AsNbSi (space group P4/nmm), +2% isotropic strain within the (001) plane by LDA → density of states within about 0.2 eV of the Fermi level 0.259 states/eV per atom
Al2MoTi (space group I4/mmm) by r²SCAN → volume 15.4 Å³ per atom
titanium(II) sulfide (TiS) (space group P63/mmc) by LDA → volume 14.0 Å³ per atom; vs experiment: volume = 15.18 Å³/atom (diffraction)
elemental silver (Ag) (space group Fm-3m), at a pressure of 15 GPa by PBE+D3(BJ) → volume 15.2 Å³ per atom; vs experiment: Ag (Fm-3m) at ambient pressure: volume = 16.87 Å³/atom (diffraction)
Al2InN3 (space group P3m1), keeping the GaAl2N3 lattice by PBEsol → mean distance to the nearest neighbour 1.853 Å, mean distance from the In site to its 4 nearest neighbours 2.030 Å
cristobalite-type BPO4 (space group I-4), +1% biaxial strain in the (100) plane by r²SCAN → theoretical band gap 8.15 eV
SrGaSnH (space group P3m1), +0.8% biaxial strain in the (0001) plane by MACE-MPA-0 (machine-learned potential) → energy relative to the unstrained cell 0.859 meV/atom, mean in-plane stress, positive in tension 0.780 GPa
CuRu3Al2 (space group P-3m1), on the lattice of NbRu3Al2 by PBEsol → resistivity from phonons at 300 K (in the basal plane) 37.49 μΩ cm, resistivity from phonons at 300 K (along c) 49.16 μΩ cm, electron-phonon coupling constant λ 0.663, electrons' mean free path at 300 K 2.249 nm
AlGa2N3 (space group I-4m2), -1% isotropic strain within the (001) plane by PET-MAD-S 1.6 (machine-learned potential) → energy relative to the unstrained cell 1.966 meV/atom, mean in-plane stress, positive in tension -2.885 GPa
AgAl5 (space group P2/m) by EAM (force field) → volume 16.6 Å³ per atom
HfN2V (space group R3m) by r²SCAN → density of states within about 0.2 eV of the Fermi level 0.355 states/eV per atom, mean Fermi velocity 3.050 10⁵ m/s, spin polarisation near the Fermi level 43.09 %, Drude plasma energy (mean over directions) 3.002 eV, Drude plasma energy (in the basal plane) 3.206 eV, Drude plasma energy (along c) 2.546 eV
AlInP2 (space group P3m1) by r²SCAN+rVV10 → hole mass (harmonic mean over directions) 0.335 m_e
tantalum metal (Ta) (space group Im-3m), -1.5% isotropic strain within the (001) plane by r²SCAN → phonon-limited resistivity at 300 K 13.9 μΩ cm; vs experiment: unstrained Ta (bcc, Im-3m): resistivity = 12.4 μΩ cm (291 K)
sphalerite zinc(II) selenide, (110) in-plane biaxial strain of +3%, no out-of-plane cell relaxation by GW (G0W0 from PBE) → theoretical smallest direct gap 1.971 eV; vs experiment: unstrained ZnSe (F-43m): band gap = 2.8 eV (0 K)
AlBP2 (space group P3m1), +1% biaxial strain in the (11-20) plane, other dimensions held by LDA (remark: doubtful: the gap is so narrow that the bands may be inverted) → electron effective mass 0.28 electron masses
hcp cadmium metal (space group P63/mmc), uniaxial strain ∥ [0001]: -0.8% by r²SCAN → lowest optical phonon at the zone centre (negative if imaginary) 35.94 cm⁻¹, resistivity from phonons at 300 K (in the basal plane) 10.87 μΩ cm, resistivity from phonons at 300 K (along c) 17.37 μΩ cm, electron-phonon coupling constant λ 0.742, electrons' mean free path at 300 K 10.64 nm; vs experiment: unstrained Cd (P63/mmc): resistivity = 7.79 μΩ cm (single crystal, along c, at normal temperature), electron–phonon coupling constant = 0.38 (by McMillan's formula, inverted McMillan formula from Tc and the Debye temperature); unstrained Cd (hexagonal, P63/mmc): resistivity = 6.8 μΩ cm (single crystal, in the basal plane, 293 K)